Formula & Symmetry & Case & Method & Remark & Result & measured \\
\hline
Ag$_2$InGaSe$_4$ & I-4 & - & the study of doping limits (r2SCAN, against HSE06's band edges) & - & n-type Fermi-level pinning position below the conduction band edge -0.032 eV; p-type pinning level E$_{pin}$ − E$_{VBM}$ -0.03 eV & - \\
(11-1)-oriented RuIn$_3$Al$_8$Sb$_{12}$ surface & P1 & - & r2SCAN+rVV10 & - & surface energy per unit area 0.72 J/m^2 & - \\
Sc2OsSn & P4/mmm & - & r2SCAN & - & crystallographic density D$_x$ 8.32 g/cm3; E$_{hull}$ (compound itself excluded from the hull) 38 meV atom⁻¹; cohesive energy of the solid 5.44 eV per atom; electronic density of states at the Fermi level N(E$_F$) 0.24 per eV per atom & - \\
InTi15O32 & P-4m2 & - & r2SCANh & the magnetic order is undecided & largest site-resolved magnetic moment 0.31 μB; spontaneous magnetization 0.02 T & - \\
Lu$_{15}$ScZr$_{16}$O$_{56}$ & C2 & - & r2SCAN & - & atomic volume 15.7 Å^3/atom & - \\
Sr$_2$FeTaO$_6$ & P2$_1$/c & - & HSE06 & - & theoretical min. direct gap 3.68 eV & Sr2FeTaO6 (alloy, Pnma): band gap = 2.08 eV (nanostructure, diffuse reflectance) \\
Hg & R-3m & no spin & r2SCAN & - & crystallographic density D$_x$ 12.34 g/cm3; cohesive energy of the solid 0.46 eV per atom; electronic density of states at the Fermi level N(E$_F$) 0.297 per eV per atom & Hg (solid, R-3m): density = 14.24 g/cm³ (227 K), cohesive energy = 68 kJ/mol, or 0.705 eV per atom \\
Ruddlesden-Popper Ba$_2$ZrO$_4$ & I4/mmm & - & r2SCAN, for its lowest face & - & surface energy 0.60 J/m^2; surface IP 3.90 eV & - \\
Cu$_2$ZnGeSe$_2$S$_2$ & Pmn2$_1$ & - & an optimally tuned hybrid (PBE-based) & - & tuned fraction of short-range exact exchange 26.5 %; ⟨r²⟩ − ⟨r⟩² of the Wannier function used for tuning 0.73 Å² & - \\
TlSnTe2 & P-3m1 & - & r2SCAN+rVV10 & - & theoretical VBM–CBM gap 0.00 eV & - \\
Nb$_2$WMo$_2$ & Cmcm & - & r2SCAN & - & atomic volume 16.5 Å^3/atom & - \\
FeAl5 & I4/mcm & double counting: fixed, kelvin: 600 & r2SCAN+DMFT at 600 K with a fixed double counting, paramagnetic & - & PM-state E$_{gap}$ (DMFT) 0.0 eV & - \\
Y3Tl & Pm-3m & (100) surface & r2SCAN & - & surface energy per unit area 0.97 J/m^2 & - \\
GaAl7Ge8O28 & P1 & - & HSE06 & - & E$_{form}$ -2.29 eV per atom & - \\
NbSe$_5$ & Cmcm & - & optB86b-vdW & - & crystallographic density D$_x$ 5.45 g/cm3; E$_{hull}$ (compound itself excluded from the hull) 47 meV atom⁻¹; electronic density of states at the Fermi level N(E$_F$) 0.27 per eV per atom & - \\
Nb3AlC2 & P63/mmc & (20-21) surface & LDA & - & surface energy per unit area 2.62 J/m^2 & - \\
alpha-Na$_2$MoO$_4$ & - & - & an optimally tuned hybrid with spin-orbit coupling & - & theoretical VBM–CBM gap 7.25 eV & optical gap = 4.57 eV (absorption edge from [F(R)hv]^2 plot, UV-Vis diffuse reflectance) \\
Ag$_2$ZnSnSeS$_3$ & Cm & neutral Se vacancy (V$_\text{Se}$) & r2SCAN+rVV10 & - & change in total supercell magnetisation on introducing a vacancy 0.00 μB & - \\
(110)-oriented zinc-blende MgTe surface & - & - & HSE06, as a correction to r2SCAN+rVV10 & - & IP (HSE06) 6.35 eV; E$_{vac}$ − E$_{CBM}$ (HSE06, most stable face) 3.03 eV & - \\
Sn11OsO24 & Pmmm & - & r2SCAN & - & rigidity modulus 100 GPa; Young's modulus 258 GPa & - \\
rubicline (RbAlSi$_3$O$_8$) & - & - & G0W0@r2SCAN & - & theoretical QP gap at the G0W0 level 8.67 eV & - \\
(11-20)-oriented ZnSbO$_3$ surface & R3 & - & band alignment in G0W0 (on r2SCAN's bands) & from the mean of two faces 0.6 eV apart & G₀W₀ ionisation potential (IP) 6.71 eV; electron affinity χ of the lowest-energy surface from G_0W_0 4.12 eV & - \\
LiMg$_6$ScO$_8$ & Fm-3m & - & r2SCAN & - & E$_{form}$ -3.02 eV per atom & - \\
UZrC$_2$ & R-3m & interstitial H atom (H$_\text{i}$) & r2SCAN & - & binding energy of an extra hydrogen atom to the host lattice -0.35 eV; ΔV on adding one H atom 1.0 Å³; net cell magnetic moment change ΔM for one added H atom 4.13 μB & - \\
BaCuSF & P4/nmm & - & r2SCAN & - & E$_{form}$ -2.28 eV per atom & - \\
Nb3Mo & P4/mmm & (110) surface & r2SCAN & - & WF 4.51 eV & - \\
Ca$_3$MgTe$_4$ & Cmmm & - & an estimate of Ce³⁺'s light (r2SCAN+U ΔSCF and a learned potential's force constants) & - & predicted Stokes shift ΔS of the Ce³⁺ activator 0.14 eV; predicted full width at half maximum of each of the two Ce³⁺ emission sub-bands at room temperature 142 meV & - \\
La$_5$B$_4$N$_9$ & Pbcm & - & an optimally tuned hybrid (PBE-based, with a spin-orbit correction) & - & theoretical optimally tuned hybrid-functional separation between the lowest direct gap and the fundamental gap 0.00 eV & - \\
orthorhombic Sr$_2$Si & - & - & HSE06 & - & theoretical min. direct gap 0.82 eV; theoretical E$_g$^SOC 0.82 eV & - \\
Sm$_3$ScO$_6$ & R-3 & - & HSE06 & 4f levels left out & theoretical VBM–CBM gap 5.89 eV & - \\
Hf$_{36}$O & P3m1 & no spin & r2SCAN & - & E$_{form}$ -0.13 eV per atom & - \\
MgHf4N5 & C2/m & neutral N vacancy & r2SCAN & - & change in total supercell magnetisation on introducing a vacancy 0.00 μB & - \\